## L21 Ni2NbAl
r²SCAN+D4 results
atomic volume: 13.1 Å³/atom

## triclinic thallium antimony sulfide
HSEsol results
calculated direct gap Eg^dir: 1.82 eV
experiment: smallest direct gap = 1.69 eV (300 K, reflectivity)

## cubic Laves phase ScNi2
PET-OMATPES (a learned potential that was trained on r²SCAN), at its own relaxed structure and not DFT's results
atomic volume: 13.4 Å³/atom
experiment: volume = 13.72 Å³/atom (diffraction)

## hexagonal close-packed zinc
PBEsol results
atomic volume: 14.1 Å³/atom
experiment: volume = 15.21 Å³/atom (diffraction)